1. ReSe₂Te₂V [#187]: r2SCAN+rVV10 density of states within about 0.2 eV of the Fermi energy 0.408 states/eV per atom, spin polarisation in the vicinity of the Fermi level 15.36 %, maximum local spin moment 1.055 μ_B
2. Hf₂Se₆Sn [#162]: BEEF-vdW atomic volume 29 Å³/atom
3. Mg₂Pb₃S₅ [#12]: HSE formation energy from the elements -0.9 eV/atom
4. C4H3OsO4P [Cc]: rev-vdW-DF2 calculated VBM–CBM gap 3.0 eV
5. PbTa₂O₆ (lead metatantalate) [#51]: mBEEF hole effective mass (harmonic mean over directions) 1.475 m_0
6. GaBP2 [P-4m2]: GGA-PBEsol Hill shear modulus 83.68 GPa, polycrystalline Young's modulus (Hill) 203.1 GPa, elastic constant C11 236.1 GPa, elastic constant C12 35.17 GPa, elastic constant C13 73.39 GPa
7. CrFrTe₂ [#166], cell parameters taken from FrCrSe₂: HSE magnetic moment 0.8 μB/atom
8. C₁₄H₈Fe₂N₆O₄S₄ [#2], external pressure of 4 GPa: HSE06+D3 hole effective mass (harmonic mean over directions) 1.768 m_0, maximum local spin moment 3.209 μ_B
9. S₄Se₂TiZr₂ [#8]: rev-vdW-DF2 atomic volume 22 Å³/atom
10. C2H4O2SSe [Pc], -3% uniaxial strain along [010], other dimensions held: HSE06+D3 calculated VBM–CBM gap 4.4 eV
11. L10 FeNi [#123], sheared by +2.25% between the [001] and [110] axes: HSE12s magnetic moment 2.0 μB/atom [lab value: unstrained Fe0.5Ni0.5 (alloy, Fm-3m): saturation moment per atom = 1.56 μB (single crystal, 300 K, disordered, volume magnetization)]
12. triclinic copper tungstate [#2], biaxial ε∥ = +1.2%, (001) plane: GGA-PBEsol atomic volume 11 Å³/atom [lab value: unstrained CuWO4 (P-1): volume = 11.10 Å³/atom (diffraction)]
13. Cu₈Ga₄Mn₂TiZr [#139]: OFR2 magnetic moment 0.5 μB/atom
14. InNb₆Sn [#200]: PBEsol+DMFT calculated VBM–CBM gap 0.0 eV
15. double perovskite Ba2CdWO6 [Fm-3m]: GGA-PBEsol density 7.652 g/cm^3, nearest-neighbor distance averaged over all atoms 2.160 Å, a 8.334 Å, mean Cd-site bond distance (CN = 6) 2.245 Å
16. Ba3GeO5 [P-43m]: PBEsol+U calculated smallest valence-to-conduction band gap at the same k-point 2.427 eV